Calculated properties

We ran PBE on a sheet of NbBiCl [P3m1, No. 156] (1 layer) and found that its DOS within ~0.2 eV of E$_{F}$ is 0.547 states/eV per atom.
When a sheet of NbWS$_{2}$Se$_{2}$ [Cm, No. 8] (2 layers) is calculated with PBE+D3(BJ), the DOS within ~0.2 eV of E$_{F}$ is 0.526 states/eV per atom.
When Bi4S4I3Cl [Pm] is calculated with PBE+D3(BJ), the V/N is 29 Å³ per atom.
When a sheet of 2H-tungsten ditelluride (2 layers) is calculated with PBE+rVV10L, the ionization potential (IP) is 4.7 eV.
When nitrogen replacing oxygen (N$_{O}$) (site 2 of 3) in tantalum pentoxide (Ta$_{2}$O$_{5}$) [Cmmm, No. 65] (5% N) is calculated with mBJ, the cell spin magnetic moment is 1 μB and the maximum spin magnetic moment on a single atom is 0.600 μB.
We ran revPBE+D3(BJ) on Li$_{3}$BaGaTe$_{4}$ [P$\bar{4}$3m, No. 215] and found that its theoretical largest energy gap near the Fermi level is 1.191 eV and its theoretical energy of the lowest unoccupied state relative to the highest occupied state is 1.191 eV.
We ran SCAN on KYS2 [R-3m] and found that its theoretical largest energy gap near the Fermi level is 2.776 eV and its theoretical energy of the lowest unoccupied state relative to the highest occupied state is 2.776 eV. In experiments on KYS2 (R-3m), the band gap is 4.01 eV (doped, band edge in photoluminescence excitation).
When Sc4Y3N7 [C2/m] is calculated with r²SCAN, the lattice parameter a is 10.97 Å, the b lattice parameter is 3.316 Å and the lattice parameter c is 9.922 Å.
When the (010) surface of MnP-type platinum monogermanide [Pnma, No. 62] (5.5 Å film) is calculated with PBEsol, the surface formation energy is 1.4 J/m^2.
We ran MACE-MPA-0 (machine-learned potential) on the (11$\bar{2}$0) surface of InGaSb$_{2}$ [P3m1, No. 156] (8.9 Å film) and found that its surface formation energy is 0.3 J/m^2.
When the (100) surface of Si3CGe2 [I-4m2] (7.2 Å film) is calculated with PBE, the work function φ is 4.6 eV.
We ran HSE06@PBE on the (100) surface of t-hafnium oxide (14.1 Å film) and found that its theoretical E$_{gap}$ is 5.4 eV. In experiments on bulk HfO2 (phase not stated), the band gap is 5.68 eV.
When Zn substituting for Ag (site 3 of 3) in Ag3Sb [Pmm2] (8.33% Zn) is calculated with PBE+D3(BJ), the DOS within ~0.4 eV of E$_{F}$ is 0.312 states/eV per atom.
We ran LDA on the (10$\bar{1}$0) surface of SnSi$_{3}$ [P$\bar{3}$m1, No. 164] (14.0 Å film, hydrogen-capped) and found that its electron affinity is 4.1 eV.
We ran MACE-MPA-0 (machine-learned potential) on the (010) surface of HfTa$_{2}$ZrNbC$_{5}$ [Imm2, No. 44] (4.5 Å film) and found that its surface formation energy is 2.0 J/m^2.
We ran r²SCAN on a neutral aluminum vacancy (V$_{Al}$) in ScBi$_{2}$AlO$_{6}$ [R3, No. 146] (40-atom cell) (remark: doubtful) and found that its cell spin magnetic moment is 0.973 μB.
When a sheet of carbon (C) [R$\bar{3}$m, No. 166] (3 layers) is calculated with rVV10 (remark: doubtful), the work function φ is 4.3 eV. In the lab, C (graphene monolayer, P63/mmc) shows a work function of 4.65 eV (monolayer, ultraviolet photoemission spectroscopy).
When the (110) surface of FeCoPtNi [Pmm2, No. 25] (8.4 Å film) is calculated with PBEsol, the work function φ is 5.2 eV.
We ran PBEsol on Pt$_{3}$IrSi$_{4}$ [Cm, No. 8] and found that its ΔH$_{f}$ is -0.8 eV atom⁻¹.
When the (100) surface of Ga$_{2}$AlSb$_{3}$ [Imm2, No. 44] (6.5 Å film) is calculated with r²SCAN, the surface formation energy is 0.6 J/m^2.
When tantalum replacing tungsten (Ta$_{W}$) in 2H-tungsten diselenide [P6$_{3}$/mmc, No. 194] (under +0.8% of biaxial strain in the (0001) plane, 25% Ta) is calculated with PBEsol (remark: doubtful), the cell spin magnetic moment is 0.212 μB and the maximum spin magnetic moment on a single atom is 0.171 μB.
When the (100) surface of SrNi$_{2}$Ge$_{2}$ [I4/mmm, No. 139] (4.2 Å film) is calculated with PBEsol, the DOS within ~0.2 eV of E$_{F}$ is 0.605 states/eV per atom.
When the (11$\bar{2}$0) surface of PdPtTe$_{2}$ [P$\bar{3}$m1, No. 164] (8.4 Å film) is calculated with PBE (remark: doubtful: it includes the strain energy of another functional's geometry), the surface formation energy is 0.5 J/m^2.
We ran r2SCAN+D3(BJ)-ATM on a (010) film of SnSiO4 (about 10 Å thick ({110} on the underlying tetragonal axes), with Se for the outermost O) and found that its work function φ is 5.3 eV.